{"compound": "EuOH", "space_group": "R-3m", "system": "-4.5% biaxial strain in the (0001) plane", "method": "PBEsol+SOC", "max. atomic spin moment ms [μ_B]": 6.005, "maximum absolute m_orb over all atomic sites [μ_B]": 0.814}
{"compound": "SrTiF5", "space_group": "C2/c", "method": "r²SCAN+rVV10", "max. atomic spin moment ms [μ_B]": 0.756}
{"compound": "manganese monoxide", "space_group": "Cmc21", "system": "-1% biaxial strain in the (001) plane", "method": "r²SCAN0", "max. atomic spin moment ms [μ_B]": 4.258, "E(ε) − E(0) [meV atom⁻¹]": 1.178, "mean biaxial stress (tension positive) [GPa]": -1.455, "observed": "MnO (Fm-3m): ordered moment 4.61 μB (for Mn, at 2 K, by neutron diffraction, on a powder)"}
{"compound": "CrTiSi3C5", "space_group": "P3m1", "method": "r2SCAN meta-GGA", "max. atomic spin moment ms [μ_B]": 1.936}
{"compound": "Ba2CrVSO5", "space_group": "I4mm", "system": "on the lattice of Ba2CrNbSO5", "method": "HSE06 hybrid DFT", "max. atomic spin moment ms [μ_B]": 2.771}
{"compound": "α-O", "space_group": "C2/m", "system": "at 3 GPa", "method": "rev-vdW-DF2", "max. atomic spin moment ms [μ_B]": 0.813}
{"compound": "La2Mn2O3S2", "space_group": "I4/mmm", "method": "DFT-LDA", "max. atomic spin moment ms [μ_B]": 4.488}
{"compound": "LiCo2GaO4", "space_group": "I-42m", "method": "mBJ", "max. atomic spin moment ms [μ_B]": 2.722}
{"compound": "TiVZn4", "space_group": "F-43m", "method": "DFT-LDA", "remark": "not the ground state; doubtful: differences from other cells or methods may come from unequal k-meshes, smearings or other settings", "max. atomic spin moment ms [μ_B]": 1.161}
{"compound": "Mn2CoAl", "space_group": "F-43m", "system": "-0.5% uniaxial strain along [001]", "method": "mBJ", "max. atomic spin moment ms [μ_B]": 3.319}
{"compound": "PtMnSe4", "space_group": "P2/m", "method": "r2SCAN meta-GGA", "remark": "not the ground state", "max. atomic spin moment ms [μ_B]": 3.480}
{"compound": "FeCuC5N6O", "space_group": "I4mm", "system": "-1.2% biaxial strain in the (001) plane", "method": "GGA-PBEsol", "max. atomic spin moment ms [μ_B]": 0.643, "E(ε) − E(0) [meV atom⁻¹]": 3.354, "mean biaxial stress (tension positive) [GPa]": -2.397}
{"compound": "Li3CeBi2", "space_group": "P-3m1", "system": "+1.5% biaxial strain in the (10-10) plane, other dimensions held", "method": "r²SCAN+SOC", "max. atomic spin moment ms [μ_B]": 1.020, "maximum absolute m_orb over all atomic sites [μ_B]": 0.229}
{"compound": "MgMn4Se2Te3", "space_group": "I-4m2", "method": "HSE06 hybrid DFT", "max. atomic spin moment ms [μ_B]": 4.703}
{"compound": "RuNO2F6", "space_group": "Cmmm", "system": "at 1.5 GPa", "method": "r²SCANh", "max. atomic spin moment ms [μ_B]": 1.875}
{"compound": "Ni2SiO4", "space_group": "Fd-3m", "system": "+1.6% biaxial strain in the (110) plane", "method": "Hartree-Fock", "max. atomic spin moment ms [μ_B]": 1.907, "E(ε) − E(0) [meV atom⁻¹]": 6.441, "mean biaxial stress (tension positive) [GPa]": 6.636, "observed": "unstrained Ni2SiO4 (Pnma): ordered moment 2.03 μB (for Ni, 2 K, neutron powder diffraction)"}
{"compound": "Sr2MnO2Cl2", "space_group": "I4/mmm", "method": "MS1", "max. atomic spin moment ms [μ_B]": 4.481}
{"compound": "Cu2CoCrO4", "space_group": "C2/m", "method": "PBEsol+U", "max. atomic spin moment ms [μ_B]": 2.957}
{"compound": "CaMnF6", "space_group": "R-3", "method": "HISS", "max. atomic spin moment ms [μ_B]": 2.653}
{"compound": "ilmenite-type sodium manganese trichloride", "method": "GGA-PBEsol", "max. atomic spin moment ms [μ_B]": 4.446}
{"compound": "InFeB2O6", "space_group": "R-3", "system": "+2% uniaxial strain along [11-20], other dimensions held", "method": "TASK", "remark": "not the ground state", "max. atomic spin moment ms [μ_B]": 4.305}
{"compound": "CsLiMnTe2", "space_group": "I-4m2", "system": "+1.6% biaxial strain in the (001) plane, other dimensions held", "method": "HSEsol", "remark": "not the ground state", "max. atomic spin moment ms [μ_B]": 4.633, "E(ε) − E(0) [meV atom⁻¹]": 2.699, "mean biaxial stress (tension positive) [GPa]": 0.819}
{"compound": "Hf2RuTiO8", "space_group": "Cmmm", "method": "r2SCAN meta-GGA", "max. atomic spin moment ms [μ_B]": 1.538}
{"compound": "NiSc2S4", "space_group": "C2/m", "method": "DFT-LDA", "remark": "not the ground state", "max. atomic spin moment ms [μ_B]": 1.165}